Within r2SCAN, Bi3Al5O12 (Ia-3d) is found to have a calculated logarithmic volume derivative of the minimum direct bandgap of -2.06 eV and an inverse volume compressibility of 175 GPa.

Within r2SCAN, Ba3InRuIrO9 (P63mc) is found to have a calculated logarithmic volume derivative of the minimum direct bandgap of -1.13 eV, a d ln μ/d ln V of the magnetic moment μ of 2.34 and an inverse volume compressibility of 128 GPa.

Measurements on SbO2 (C2/c) find a bulk modulus of 105 GPa (powder, 296 K, synchrotron XRD in a diamond anvil cell). beta-SbO2 (C2/c) was studied in r2SCAN, where its calculated logarithmic volume derivative of the minimum direct bandgap equals -5.65 eV and its inverse volume compressibility equals 95.4 GPa.

Within r2SCAN+rVV10, W3Se2S4 (P-6m2) is found to have a calculated logarithmic volume derivative of the minimum direct bandgap of -1.74 eV and an inverse volume compressibility of 36.0 GPa.

Within r2SCAN+rVV10, MgSeO3·6H2O (R3) is found to have a calculated logarithmic volume derivative of the minimum direct bandgap of -0.63 eV and an inverse volume compressibility of 29.7 GPa.

CaGa2SiO6 (C2/c) was studied in r2SCAN, where its calculated logarithmic volume derivative of the minimum direct bandgap equals -1.40 eV and its inverse volume compressibility equals 66.4 GPa.

Within r2SCAN, rhombohedral cesium lead fluoride is found to have a calculated logarithmic volume derivative of the minimum direct bandgap of -1.11 eV and an inverse volume compressibility of 32.2 GPa.

Within r2SCAN+rVV10, hexagonal ZnIn2S4 (P-3m1) is found to have a calculated logarithmic volume derivative of the minimum direct bandgap of -0.50 eV and an inverse volume compressibility of 33.8 GPa.

Within r2SCAN+U, FeNbF6 (P-1) is found to have a calculated logarithmic volume derivative of the minimum direct bandgap of -0.21 eV, a d ln μ/d ln V of the magnetic moment μ of 0.01 and an inverse volume compressibility of 10.6 GPa.

Within r2SCAN, Ca2GeSiN4 (I-4) is found to have a calculated logarithmic volume derivative of the minimum direct bandgap of -5.27 eV and an inverse volume compressibility of 124 GPa.

Within r2SCAN+U, Sr3Mn2O6 (I4/mmm) is found to have a calculated logarithmic volume derivative of the minimum direct bandgap of -0.38 eV, a d ln μ/d ln V of the magnetic moment μ of 0.26 and an inverse volume compressibility of 126 GPa.

Within r2SCAN, Sr2Ru3O10 (P-1) is found to have a calculated logarithmic volume derivative of the minimum direct bandgap of 0.96 eV, a d ln μ/d ln V of the magnetic moment μ of 0.89 and an inverse volume compressibility of 61.7 GPa.

Within r2SCAN, LaBS3 (C2/m) is found to have a calculated logarithmic volume derivative of the minimum direct bandgap of 2.99 eV and an inverse volume compressibility of 59.4 GPa.

Within r2SCAN+rVV10, C14H4N2O8Zn2 (P42/mnm) is found to have a calculated logarithmic volume derivative of the minimum direct bandgap of 0.90 eV and an inverse volume compressibility of 31.5 GPa.

TlTmSe2 (R-3m) was studied in r2SCAN+rVV10 (remark: 4f levels left out), where its calculated logarithmic volume derivative of the minimum direct bandgap equals 0.33 eV and its inverse volume compressibility equals 48.1 GPa.

CaCu2GeS4 (I-42m) was studied in r2SCAN, where its calculated logarithmic volume derivative of the minimum direct bandgap equals -5.65 eV and its inverse volume compressibility equals 57.2 GPa.